DFT results

[Boltzmann equation in r²SCAN+rVV10, with Na's mass set to 133] NaLaO₂ [I4₁/amd, tetragonal], temperature: 300, mass of: Na, mass: 133.0: directionally averaged κL at 300 K from the r2SCAN phonon BTE with one element's mass altered = 3.57 W/m-K, lattice thermal conductivity along the most conductive direction at 300 K (BTE, r2SCAN, atomic mass of one element changed) = 3.58 W/m-K, κ_lat along the lowest-conductivity axis (T = 300 K, BTE, r²SCAN, mass of one atomic species changed) = 3.56 W/m-K, κ_lat anisotropy ratio (max/min) at 300 K from the r2SCAN phonon BTE with mass substitution on a single element = 1.01, κ_lat (avg., isotopically pure, 300 K, r2SCAN-BTE, mass of one element modified) = 3.57 W/m-K, mean fractional linewidth ⟨Γ/ω⟩ at T = 300 K from the phonon BTE (r2SCAN, one element assigned a different mass) = 4.80 %
[r²SCAN+rVV10] TiSn₂O₄ [Pbam, orthorhombic]: computed Eg^dir = 0.99 eV [measured: TiSn2O4 (P42/mbc): optical gap 1.5 eV (roughly, the onset of the photovoltage, at an unstated temperature, by surface photovoltage spectroscopy, on a powder)]
[r²SCAN] MgTa₃N₄ [P6₃/mmc, hexagonal], (101̄0) surface plane: work function φ = 4.25 eV
[r²SCAN+rVV10] LuSc₅Au₆Sb₈ [P1, triclinic]: compression modulus = 95 GPa
[r²SCAN] CaO2 [P-6m2]: mean atomic volume = 13.8 Å3/atom
[r²SCAN+U] NiPtO₃ [Pna2₁, orthorhombic]: magnetic moment per atom = 0.00 μB per atom
[r²SCAN+U] Ca₄FeO₅ [C2/m, monoclinic]: compression modulus = 123 GPa
[r²SCAN] YInO₂F₂ [P2₁, monoclinic], (111̄) surface plane: γ_surf = 0.80 J m-2
[r²SCAN] HfZr₂Pd [P4mm, tetragonal]: computed band gap Eg = 0.00 eV
[r²SCAN] GaHf₂TaO₈ [I4̄2m, tetragonal] (remark: without LO-TO splitting): highest optical phonon frequency at Γ = 758 1/cm
[r²SCAN] SnSF [P2₁3, cubic]: hyperbolic window width ΔE = 0.00 eV, chroma in the L*a*b* color space = 16, color coordinate L* = 52, color coordinate a* = -1, b* value = -16, lowest principal plasma energy = 1.15 eV
[r²SCAN] TbDyTe₂ [R3̄m, rhombohedral] (remark: 4f moments left out): magnetic moment per atom = 0.00 μB per atom
[r²SCAN+rVV10] ZnSnP₂ [P4̄m2, tetragonal]: D_calc = 4.57 g cm⁻³, cohesion energy = 3.32 eV per atom [measured: ZnSnP2 (chalcopyrite, I-42d): density 4.527 g/cm³ (X-ray)]
[r²SCAN] W₃Mn [Fm3̄m, cubic]: shear modulus of elasticity = 112 GPa, Young's modulus E = 293 GPa
[r²SCAN] CaMg2Rh [Pnma]: second-highest principal plasma energy divided by the highest = 0.82, flat-surface absorptance averaged over the solar spectrum = 35 %, visible light transmittance of a film 10 nm thick = 33 %, plasmonic quality factor −ε1/ε2 at 633 nm = 0.49, reflectance R at λ = 633 nm = 59 %, reflectance difference between polarizations at 633 nm = 10 points
[GGA-PBEsol] LiMoO₂ [P1̄, triclinic], temperature: 300: maximum directional κ_lat at T = 300 K from the phonon BTE with PBEsol force constants = 6.99 W/m-K, average κL at 300 K without isotope scattering (PBEsol, phonon BTE) = 5.35 W/m-K, 4ph share of the total scattering rate of heat-carrying phonons in a PBEsol phonon BTE calculation at 300 K = 23.3 %, mean free path at which the normalised cumulative κph reaches 0.5 at 300 K in PBEsol BTE calculations = 20.6 nm, κ_lat (a axis, 300 K, PBEsol BTE) = 6.97 W/m-K, lattice thermal conductivity along the b axis at 300 K from the Boltzmann transport equation with PBEsol = 6.03 W/m-K